First-principles data

- K4AsF (space group R-3m): PET-MAD-S 1.6 (machine-learned potential) (remark: without LO-TO splitting) highest Γ-point phonon frequency 349 cm^-1
- willemite-II Si3N4: revPBE+D3(BJ) lowest optical phonon frequency at Γ (imaginary shown as negative) 269.9 cm^-1
- CsLaIrO4 (space group I4mm): PBE average volume per atom 15.3 Å3/atom
- Na2MoO4 (space group Fd-3m): PBE (remark: without LO-TO splitting) highest Γ-point phonon frequency 869 cm^-1; vs experimental value: highest zone-centre phonon = 888 cm⁻¹ (cubic spinel, powder, 300 K, Raman spectroscopy)
- WMoS3Se (space group P3m1), +2% biaxial strain in the (0001) plane: PBE+D3(BJ) lattice parameter a 3.245 Å, unit-cell edge length c 12.20 Å, ρ 6.791 g/cc, mean NN distance 2.439 Å, shortest S nearest-neighbour distance 2.412 Å, longest S–X distance (X = first-shell neighbor) 2.428 Å
- RhPd (space group P4/mmm), -1.2% uniaxial strain along [110]: PBE (remark: without LO-TO splitting) highest Γ-point phonon frequency 219 cm^-1
- Hg2Ga2SSe3 (space group P3m1): PBE+D3(BJ) average volume per atom 24.4 Å3/atom
- YNiGe3 (space group Cmmm): PBEsol ρ 6.926 g/cc, mean NN distance 2.443 Å, lattice parameter a 4.037 Å, lattice parameter b 21.46 Å, unit-cell edge length c 4.045 Å, mean bond length between the Ge site and its 3 nearest neighbours 2.383 Å; vs experimental value: a = 4.054, b = 21.52, c = 4.062 Å (orthorhombic SmNiGe3-type, 300 K, Cmmm setting, powder x-ray diffraction with Si reference, on the paper's own axes)
- Ti4Pt3PdSi8 (space group Pm): PBE mean bond length between the Pd site and its 6 nearest neighbours 2.499 Å
- Mg2YNbO6 (space group Cc): PBE0 theoretical minimum direct band gap 5.818 eV
- KSn2AsBr2 (space group P-6m2), [0001]–[11-20] shear strain: +1.2%: PBEsol strain energy 0.242 meV atom⁻¹, shearing stress (τ) 0.227 GPa
- Zn4S3Se (space group P3m1): LDA ΔEf -0.87 eV per atom
- Cd2HgS2Se (space group P3m1), biaxially strained by +1.6% in the (0001) plane: PBE lattice parameter a 4.332 Å, unit-cell edge length c 10.33 Å, ρ 5.625 g/cc, mean NN distance 2.608 Å, shortest S nearest-neighbour distance 2.576 Å, longest S–X distance (X = first-shell neighbor) 2.610 Å
- Mg10GeBi (space group C2), biaxially strained by +1.6% in the (001) plane: PBE (remark: doubtful) strain energy 1.936 meV atom⁻¹
- TiVC2 (space group R-3m): PBE near-Fermi-level density of states (DOS, window half-width ≈ 0.2 eV) 0.428 states/eV per atom, average band velocity magnitude at EF 4.005 10⁵ m/s
- Lu2MnNiO6 (space group P21/c): PBE+U maximum site-projected spin moment 3.150 μB
- antifluorite Li2Te (space group Fm-3m), at 0.5 GPa: PBE average volume per atom 23.2 Å3/atom; vs experimental value: Li2Te (Fm-3m) at ambient pressure: volume = 22.93 Å³/atom (diffraction)
- Cd2STe (space group P3m1): PET-OMAD-S (machine-learned potential) bulk elastic modulus 47 GPa
- Al3Ta2N3O4 (space group I-4m2): r²SCAN average volume per atom 11.8 Å3/atom
- Zr3Ge3N8 (space group R3): PBE ρ 5.199 g/cc, mean NN distance 1.913 Å, lattice parameter a 10.08 Å, unit-cell edge length c 6.576 Å, mean bond length between the Zr site and its 4 nearest neighbours 2.058 Å
- KCaHfNbO6 (space group F-43m): PBEsol ρ 5.697 g/cc, mean NN distance 2.155 Å, lattice parameter a 8.045 Å, mean bond length between the Hf site and its 6 nearest neighbours 2.049 Å
- perovskite LaScO3: PBEsol average volume per atom 13.1 Å3/atom; vs experimental value: volume = 13.31 Å³/atom (diffraction)
- Bi2Sb2Se3Te3 (space group Pm), -1.5% (001) biaxial strain, out-of-plane dimension fixed: PBE+D3(BJ) (remark: doubtful: the gap is so narrow that the bands may be crossed or inverted) theoretical minimum direct band gap 0.134 eV
- Mg4Sb2O (space group I4/mmm): SevenNet-l3i5 (machine-learned potential) (remark: without LO-TO splitting) highest Γ-point phonon frequency 494 cm^-1
- Na2LiS3 (space group Amm2), biaxially strained by -1% in the (001) plane: RPBE hole eff. mass (directional harmonic avg.) 0.921 mₑ
- AgPt3Au2 (space group C2), biaxially strained by +0.8% in the (001) plane: r²SCAN near-Fermi-level density of states (DOS, window half-width ≈ 0.2 eV) 0.620 states/eV per atom, strain energy 1.471 meV atom⁻¹, average in-plane normal stress (+ tensile, − compressive) 1.855 GPa
- Mo4GaSe8 (space group F-43m), biaxially strained by -1.6% in the (001) plane: LDA (remark: doubtful: the smearing may have much effect on the result) total magnetic moment per atom 0.00 Bohr magnetons per atom
- Ga2AlP2As (space group P3m1), biaxially strained by -1.2% in the (0001) plane: PBEsol theoretical energy band gap 1.15 eV
- PtPd2NiGe4 (space group Pm): PBE ΔEf -0.41 eV per atom
- TiF3 (space group Pm-3m): LDA near-Fermi-level density of states (DOS, window half-width ≈ 0.4 eV) 0.573 states/eV per atom, spin polarization P close to the Fermi level 79.39 %, maximum site-projected spin moment 1.038 μB
- InGaO3 (space group Cm), biaxially strained by -3% in the (100) plane: PBE (remark: doubtful) hole eff. mass (directional harmonic avg.) 2.323 mₑ
- FePtPdNi (space group Pmmm): PET-OMat-S (machine-learned potential) average volume per atom 13.6 Å3/atom